First-principles data

When an isolated sheet of Mg2BrCl3 (C2/m) (1 monolayer) is calculated with PBEsol+D3, the calculated smallest direct gap is 5.535 eV.
When Li8S3O (Pm-3m) is calculated with r2SCAN (remark: doubtful: the cell and its end members may not have kept one structure), the energy of mixing from Li2O and Li2S in the Fm-3m structure is 88.87 meV/atom.
We ran MACE-MPA-0 (machine-learned potential) on neutral antisite iron on the ruthenium sublattice in Ru2FeSn (Fm-3m) (supercell size: 32 atoms, reference: pure elements) and found that its formation energy is 0.2 eV.
When tin-site bismuth in a sheet of SnSe2 (dopant: Bi, 8.33%) is calculated with PBE (remark: doubtful: the moment doesn't fit the electron count, so bands are partly filled on this k-mesh), the calculated widest gap near the Fermi level is 0.641 eV and the calculated gap between filled and empty levels is 0.000 eV.
We ran PBE on the (001) surface of Au (Fm-3m) (8.3 Å film) and found that its work function is 5.1 eV. As measured, it has a work function of 5.47 eV (fcc, single crystal, (001) face).
We ran r2SCAN0 on the (010) surface of Sc4AlGaN6 (C2/m) (13.8-Å-thick slab) and found that its electron affinity is 1.6 eV.
When Li8SeS3 (Pm-3m) is calculated with MACE-MPA-0 (machine-learned potential), the shear modulus (Hill average) is 29.94 GPa, the Young's modulus (Hill average) is 70.20 GPa, the highest zone-centre vibration of the computed cell is 445.7 cm⁻¹, the energy of mixing from Li2S and Li2Se in the Fm-3m structure is 7.187 meV/atom, the Poisson's ratio (Hill average) is 0.172 and the longitudinal speed of sound in a polycrystal is 6.223 km/s.
When nickel-site iridium in CoNiSi4 (R-3m) (1 out of 4) is calculated with PBEsol, the lattice constant a is 3.799 Å, the lattice constant c is 18.66 Å, the mean distance from the doped site to its 8 nearest neighbours is 2.416 Å and the change in volume per atom is 2.427 %.
When the (001) surface of B1 LaSe (18.3-Å-thick slab) is calculated with PBE, the work function is 2.4 eV.
We ran PBEsol on Mo and found that its density of states within about 0.2 eV of the Fermi level is 0.622 states/eV per atom and its mean Fermi velocity is 8.047 10⁵ m/s.
When the (100) surface of rutile TiO2 (P4_2/mnm) (9.2-Å-thick slab) is calculated with PBE, the electron affinity is 5.3 eV. As measured, TiO2 (rutile, P42/mnm) has an electron affinity of 4 eV (single crystal, derived from Au barrier height, assuming effective mass 9 m0, Au Schottky barrier).
When an isolated sheet of 1T-PtS2 (1 monolayer) is calculated with GLLB-SC, the calculated band gap is 2.8 eV. Experimentally, PtS2 (P-3m1) has an optical gap of 1.6 eV (nanostructure, 1 layer).
When a sheet of 2H-WTe2 (P63/mmc) (2 layers) is calculated with optB86b-vdW, the electron affinity is 3.8 eV.
When LaSi2NbO8 (I-4m2) is calculated with SevenNet-l3i5 (machine-learned potential), the shear modulus (Hill average) is 52.60 GPa, the Young's modulus (Hill average) is 142.7 GPa, the elastic constant C11 is 280.0 GPa, the elastic constant C12 is 53.36 GPa, the elastic constant C13 is 120.3 GPa and the elastic constant C33 is 386.2 GPa.
We ran PBE0@PBE on the (010) surface of SrMgF4 (Cmc2_1) (7.4-Å-thick slab) and found that its electron affinity is 1.1 eV.
We ran PBE on the neutral barium vacancy in Ba2CuO2Te (P4/mmm) (supercell of 24 atoms) and found that its mean outward shift of the defect site's first shell of neighbours is 0.151 Å and its largest shift of a host atom is 0.309 Å.